Simulation summary

According to SevenNet-l3i5 (machine-learned potential), Fe2SnPb (Imm2) has a mean atomic volume of 19.4 A^3/atom. At the optB86b-vdW level, LiNa5TePo2 (No. 44) (remark: doubtful: it includes the strain energy of another functional's geometry) shows an enthalpy of formation of -0.85 eV/atom. According to SG4, GaAl2P3 (gallium aluminum phosphide) (No. 71) has a mean atomic volume of 16.0 A^3/atom. At the PET-OMat-S (machine-learned potential) level, GaBiSeO6 (No. 149) (remark: without LO-TO splitting) shows a maximum zone-center phonon frequency (no LO-TO splitting) of 647 1/cm. At the PET-MAD-S 1.6 (machine-learned potential) level, ordered CsLi2P0.5Sb0.5 (No. 25) shows a mean atomic volume of 28.5 A^3/atom. At the HSE06 level, WRh intermetallic (No. 51) (remark: doubtful: it includes the strain energy of another functional's geometry) shows an enthalpy of formation of -0.19 eV/atom. At the r2SCAN-L level, Mg3Sc2Rh intermetallic (No. 123) shows an enthalpy of formation of -0.36 eV/atom. At the LDA level, RuRh2Pt intermetallic (No. 119) shows a DOS within ~0.2 eV of EF of 1.220 states/eV per atom and an average vF of 4.366 10⁵ m/s. At the vdW-DF2 level, Sc4SeS5 (Pm) shows an enthalpy of formation of -2.05 eV/atom. At the PBEsol level, TaMo intermetallic (No. 227) shows a DOS within ~0.2 eV of EF of 0.690 states/eV per atom, an average vF of 6.933 10⁵ m/s, an isotropically averaged Drude plasma energy of 8.047 eV and a (ρλ)_avg over directions of 6.414 10⁻¹⁶ Ω m². According to SOGGA, thallous iodide (TlI) (No. 225) has a mean clamped-ion dielectric constant of 6.816, a polarization-averaged long-wavelength refractive index of 2.611 and an optical anisotropy Δn (ne − no) of 0.000. In the lab, TlI (Cmcm) shows an electronic permittivity of 7.7 (square of refractive index, labelled sodium D line) and a refractive index of 2.78 (at 550 nm). According to LDA, Co2AlSi2 (cobalt aluminum silicide) (No. 164) has a mean atomic volume of 11.8 A^3/atom. According to r²SCAN, Ga2Al3P3As2 (R3m) (+0.5% biaxial strain in the (0001) plane) (remark: without LO-TO splitting) has a maximum zone-center phonon frequency (no LO-TO splitting) of 453 1/cm. At the PBEsol+DMFT level, MnZnSe2 (P-4m2) shows a calculated VBM–CBM gap of 1.46 eV. According to GFN1-xTB (tight binding), GeSi3 (P-4m2) (+1.6% uniaxial strain along [100]) has a calculated VBM–CBM gap of 0.33 eV. According to MEAM (force field), L12 FePt3 (Pm-3m) (-1.6% biaxial strain in the (001) plane) (remark: not the ground state) has a mean atomic volume of 14.1 A^3/atom. In experiments on unstrained FePt3 (Pm-3m), the volume is 14.42 Å³/atom (diffraction). At the PBEsol+DMFT level, distrontium cuprate (Sr2CuO3) (No. 71) ((010) plane strained biaxially by -2%) shows a max. long-lived d moment (PM state) of 0.115 μ_B, an instantaneous d-shell moment (maximum over sites) of 0.756 μ_B and a mass enhancement m*/m of 1.522. At the SCAN level, HfZrTa2V4Ge4 (I4mm) shows a mean atomic volume of 15.6 A^3/atom. At the r2SCAN+rVV10 level, PdTeSe (P21/c) (+0.8% uniaxial strain along [010]) shows a lattice parameter along the a axis of 6.719 angstrom, a unit-cell edge length b of 6.308 angstrom, a unit-cell parameter c of 6.410 angstrom, a mass density of 7.655 g/cm³, a mean NN distance of 2.556 angstrom and a shortest Se–X distance (X in the first shell) of 2.390 angstrom. According to GAM, Zn2La2AsSbO2 (No. 99) has a me* of 0.31 m_e. According to r2SCAN+SOC, RuPb2 intermetallic (No. 140) (P = 4.5 GPa) has a DOS within ~0.2 eV of EF of 0.778 states/eV per atom. According to PBEsol, Ba2NiZnAs2 (P-6m2) (remark: doubtful) has a ρph(300 K) in the ab plane of 77.02 uOhm cm, a c-axis electron-phonon resistivity at 300 K of 601.6 uOhm cm, an electron-phonon coupling constant λ of 0.889 and an electron mean free path λ (300 K) of 3.019 nm. According to HSE06, Ni2AgZn intermetallic (No. 123) has an elastic stiffness c13 of 124.5 GPa, an elastic stiffness c33 of 167.4 GPa, an elastic stiffness c44 of 93.57 GPa, a ν (Hill average) of 0.326, a vL (polycrystal) of 4.757 km s⁻¹ and a transverse elastic wave velocity in the polycrystal of 2.420 km s⁻¹. At the PBEsol level, CrMo2Os6Si3 (Immm) (remark: without LO-TO splitting) shows a maximum zone-center phonon frequency (no LO-TO splitting) of 368 1/cm.